Task: estimate the HSE06 result for ordered Mg₀.₂₅Zn₀.₇₅O [P4̄3m].
Answer: calculated band gap 3.06 eV
In experiments on Mg0.25Zn0.75O (alloy, P63mc), the band gap is 3.83 eV (film, optical absorption).